Computed values

In2Ca3Ge3O12 garnet / DFT (r2SCAN) / bulk modulus 130 GPa
NH4SnBr3 (space group No. 33), spin polarisation off / r2SCAN+rVV10 / ΔH_f -0.68 eV atom⁻¹
FeSi (space group Pm-3m) / DFT (r2SCAN) / shear modulus 139 GPa / modulus of elasticity in tension 355 GPa [experiment: FeSi (P213): shear modulus = 116.5 GPa (ultrasonic interferometry with synchrotron X-rays), Young's modulus = 310 GPa]
Cd2TiO4 (space group Pbam), neutral Cd vacancy / DFT (r2SCAN) / change in total cell magnetization due to one vacancy 0.00 Bohr magnetons
FeCo5 (space group Cmmm) / DFT (r2SCAN) / weighted surface energy of the Wulff shape 2.57 J/m2 / flatness of the crystal's equilibrium form 1.03 / elongation of the Wulff polyhedron 1.04 / degree of sphericity of the equilibrium crystal habit 0.95 / ΔE_f (5 nm particle) 0.158 eV atom⁻¹
InZr4Se8 (space group R-3m) / DFT (r2SCAN) / ΔH_f -1.45 eV atom⁻¹
L12 Pd3Mn / DFT (r2SCAN) / shear modulus 56 GPa / modulus of elasticity in tension 150 GPa
fcc Hf, (111) surface plane / DFT (r2SCAN) / γ_surf 1.81 J/m2
PdCaTeO6 (space group No. 163), (0001) surface plane / DFT (r2SCAN) / γ_surf 0.97 J/m2
Pt7In (space group Fm-3m) / DFT (r2SCAN) / D_calc 19.55 g/cm3 / energy relative to competing phases 1 meV per atom / E_coh per atom 5.49 eV atom⁻¹ / density of states at the Fermi energy 1.21 per eV per atom
bismuth titanium oxide Bi2Ti4O11 (space group No. 12) / hybrid DFT (HSE06) / calculated bandgap energy 3.57 eV [experiment: Bi2Ti4O11 (monoclinic, C2/c): optical gap = 3.24 eV (powder, UV-Vis diffuse reflectance)]
Y2Sc3Rh2 intermetallic (space group No. 12), (101) surface plane / DFT (r2SCAN) / work function 3.34 eV
Y2CrSbO7 (space group Imma) / DFT (r2SCAN) / volume per atom 12.0 Å^3/atom
HoCo4Ni intermetallic (space group No. 187) / DFT (r2SCAN) (remark: 4f moments left out) / largest site-resolved magnetic moment 1.85 Bohr magnetons / net magnetization 0.97 T / modulus of the electron spin polarization P(E_F) 58 % / energetic preference for ferromagnetism over the lowest-lying alternative ordering 71 meV per magnetic atom
iron oxide Fe10O11 (space group No. 2) / r2SCAN+U / net magnetic moment μ 0.00 μ_B/atom
BeAg2GeS4 (space group No. 121), (102) surface plane / DFT (r2SCAN) / γ_surf 0.44 J/m2